DFT results

Experiment gives KLiSO4 (P63) a = 5.13, c = 8.6 Å (II, 298 K) and a density of 2.393 g/cm³ (293 K). Calculations on hexagonal lithium potassium sulfate with DFT (PBE) yield a unit-cell edge length a of 5.204 Å, a unit cell dimension c of 8.801 Å, a ρ of 2.287 g/cc and an average nearest-neighbor distance of 1.754 Å.
Calculations on Au2AgIn2 in P3m1, no. 156 (biaxial ε∥ = +1.5%, (0001) plane) with PBE+D3(BJ) yield a unit-cell edge length a of 3.091 Å, a unit cell dimension c of 24.77 Å, a ρ of 11.85 g/cc, an average nearest-neighbor distance of 2.943 Å, a smallest first-neighbour distance of gold of 2.850 Å and a largest Au–ligand distance in the first coordination shell of 3.091 Å.
As measured, TiSi2 (Fddd) has a = 4.8, b = 8.27, c = 8.55 Å (quoted from Rosenkranz and Frommeyer, on the paper's own axes) and a density of 4.07 g/cm³. Calculations on C54 titanium disilicide with DFT (PBE) yield a unit-cell edge length a of 4.806 Å, a lattice parameter b of 8.268 Å, a unit cell dimension c of 8.557 Å, a ρ of 4.065 g/cc, an average nearest-neighbor distance of 2.541 Å and a smallest first-neighbour distance of silicon of 2.533 Å.
With rev-vdW-DF2, we obtain for InPbS in R-3m, no. 166 (at 3 gigapascals) a unit-cell edge length a of 3.658 Å, a unit cell dimension c of 41.80 Å, a ρ of 7.285 g/cc, an average nearest-neighbor distance of 2.656 Å, a smallest first-neighbour distance of lead of 2.975 Å and a largest Pb–ligand distance in the first coordination shell of 2.975 Å.
Calculations on In2SSe2 in P3m1 (at 3 GPa) with PBE+D3(BJ) yield a unit-cell edge length a of 3.863 Å, a unit cell dimension c of 8.813 Å, a ρ of 6.117 g/cc, an average nearest-neighbor distance of 2.640 Å, a smallest first-neighbour distance of indium of 2.533 Å and a largest In–ligand distance in the first coordination shell of 2.888 Å.
When LiZnP (F-43m) is measured, a = 5.76 Å. Calculations on LiZnP (lithium zinc phosphide) in F-43m, no. 216 with DFT (PBEsol) yield a unit-cell edge length a of 5.674 Å, a ρ of 3.756 g/cc, an average nearest-neighbor distance of 2.457 Å, a smallest first-neighbour distance of zinc of 2.457 Å and a largest Zn–ligand distance in the first coordination shell of 2.457 Å.
In the lab, unstrained Gd2CuO4 (tetragonal, I4/mmm) shows a = 3.89, c = 11.85 Å. With DFT (PBEsol), we obtain for Gd2CuO4 (gadolinium cuprate) in I4/mmm, no. 139 (uniaxial strain ∥ [110]: -0.5%) a unit-cell edge length a of 3.851 Å, a unit cell dimension c of 11.80 Å, a ρ of 8.393 g/cc, an average nearest-neighbor distance of 2.116 Å, a smallest first-neighbour distance of gadolinium of 2.258 Å and a largest Gd–ligand distance in the first coordination shell of 2.258 Å.
With DFT (PBE), we obtain for YAgOS in I-4m2, no. 119 (at 2 gigapascals) a unit-cell edge length a of 5.191 Å, a unit cell dimension c of 10.62 Å, a ρ of 5.681 g/cc, an average nearest-neighbor distance of 2.476 Å, a smallest first-neighbour distance of sulfur of 2.596 Å and a largest S–ligand distance in the first coordination shell of 2.658 Å.
With DFT (PBE), we obtain for an atomically thin sheet of TaMoSe4 (in-plane uniaxial ε = +1.5%, ⊥ shortest lattice translation) a unit-cell edge length a of 3.393 Å, a lattice parameter b of 5.997 Å, an average nearest-neighbor distance of 2.572 Å, a distance between the outermost atomic planes of 3.339 Å, a smallest first-neighbour distance of selenium of 2.563 Å and a largest Se–ligand distance in the first coordination shell of 2.612 Å.
Calculations on ordered Cd0.25Hg0.75S0.25Te0.75 in Pmm2, no. 25 (uniaxial strain ∥ [100]: +2.25%) with DFT (PBE) yield a unit-cell edge length a of 4.694 Å, a lattice parameter b of 9.214 Å, a unit cell dimension c of 6.346 Å, a ρ of 6.830 g/cc, an average nearest-neighbor distance of 2.745 Å and a smallest first-neighbour distance of tellurium of 2.844 Å.
Calculations on CaY2CrO6 in R-3 with DFT (PBEsol) yield a unit-cell edge length a of 5.682 Å, a unit cell dimension c of 13.36 Å, a ρ of 4.880 g/cc, an average nearest-neighbor distance of 2.015 Å, a smallest first-neighbour distance of chromium of 1.919 Å and a largest Cr–ligand distance in the first coordination shell of 1.919 Å.
Calculations on Ta2Nb2AsP3 in C2 (-3% uniaxial strain along [010]) with DFT (PBEsol) yield a unit-cell edge length a of 4.772 Å, a lattice parameter b of 11.02 Å, a unit cell dimension c of 4.772 Å, a ρ of 9.468 g/cc, an average nearest-neighbor distance of 2.511 Å and a smallest first-neighbour distance of phosphorus of 2.490 Å.
In the lab, BaTiO3 (P4mm) shows a = 4.01 Å and a density of 5.9 g/cm³. With r2SCAN meta-GGA, we obtain for tetragonal barium titanate in P4mm, no. 99 a unit-cell edge length a of 3.981 Å, a unit cell dimension c of 4.085 Å, a ρ of 5.981 g/cc, an average nearest-neighbor distance of 2.095 Å, a smallest first-neighbour distance of titanium of 1.844 Å and a largest Ti–ligand distance in the first coordination shell of 1.996 Å.
With r2SCAN meta-GGA, we obtain for NaBaNbBiO6 in F-43m, no. 216 (at 8 gigapascals) a unit-cell edge length a of 8.232 Å, a ρ of 6.647 g/cc, an average nearest-neighbor distance of 2.167 Å, a smallest first-neighbour distance of barium of 2.912 Å, a largest Ba–ligand distance in the first coordination shell of 2.912 Å and a dilatation ΔV/V of -4.884 %.
With DFT (PBEsol), we obtain for InAl4P5 in R3m (+0.5% uniaxial strain along [0001]) a unit-cell edge length a of 3.920 Å, a unit cell dimension c of 48.35 Å, a ρ of 2.924 g/cc, an average nearest-neighbor distance of 2.384 Å, a smallest first-neighbour distance of indium of 2.477 Å and a largest In–ligand distance in the first coordination shell of 2.544 Å.
With DFT (PBE), we obtain for NbMo2 in Fmmm a unit-cell edge length a of 3.203 Å, a lattice parameter b of 4.562 Å, a unit cell dimension c of 13.54 Å, a ρ of 9.562 g/cc and an average nearest-neighbor distance of 2.730 Å.
Calculations on GeMoSi in P-62m, no. 189 (at 3 gigapascals) with DFT (PBEsol) yield a unit-cell edge length a of 6.802 Å, a unit cell dimension c of 3.299 Å, a ρ of 7.412 g/cc, an average nearest-neighbor distance of 2.523 Å and an average Ge-site bond length (13 nearest neighbors) of 2.852 Å.
With r2SCAN meta-GGA, we obtain for Pt4GeSi3 in P21 a unit-cell edge length a of 5.674 Å, a lattice parameter b of 5.979 Å, a unit cell dimension c of 7.303 Å, a ρ of 12.56 g/cc, an average nearest-neighbor distance of 2.411 Å and a β angle of the conventional unit cell of 90.36 degrees.
Calculations on Al3InN4 in P-43m (P-42m order) with r2SCAN meta-GGA yield a unit-cell edge length a of 4.522 Å, a ρ of 4.521 g/cc and an average nearest-neighbor distance of 1.937 Å.
With DFT (PBE), we obtain for ordered InP0.75Sb0.25 in Amm2, no. 38 a unit-cell edge length a of 4.328 Å, a lattice parameter b of 8.681 Å, a unit cell dimension c of 12.28 Å, a ρ of 4.853 g/cc, an average nearest-neighbor distance of 2.617 Å and a smallest first-neighbour distance of phosphorus of 2.570 Å.
With DFT (PBE), we obtain for CsCrP2Te7 in C2, no. 5 (uniaxial strain ∥ [100]: +1%) a unit-cell edge length a of 10.31 Å, a lattice parameter b of 11.13 Å, a unit cell dimension c of 7.769 Å, a ρ of 4.268 g/cc, an average nearest-neighbor distance of 2.668 Å and a smallest first-neighbour distance of chromium of 2.675 Å.
Calculations on Ta5NbN6 in R3, no. 146 (at 6 gigapascals) with DFT (PBEsol) yield a unit-cell edge length a of 5.363 Å, a unit cell dimension c of 18.10 Å, a ρ of 11.95 g/cc and an average nearest-neighbor distance of 1.958 Å.
With DFT (PBEsol), we obtain for AgInCuSn in Pm, no. 6 a unit-cell edge length a of 5.484 Å, a lattice parameter b of 4.246 Å, a unit cell dimension c of 6.716 Å, a ρ of 8.603 g/cc, an average nearest-neighbor distance of 2.701 Å and a β angle of the conventional unit cell of 91.41 degrees.
Calculations on In2B2N3As in Cm with DFT (PBE) yield a unit-cell edge length a of 12.13 Å, a lattice parameter b of 3.366 Å, a unit cell dimension c of 5.610 Å, a ρ of 5.890 g/cc, an average nearest-neighbor distance of 1.756 Å and a β angle of the conventional unit cell of 115.0 degrees.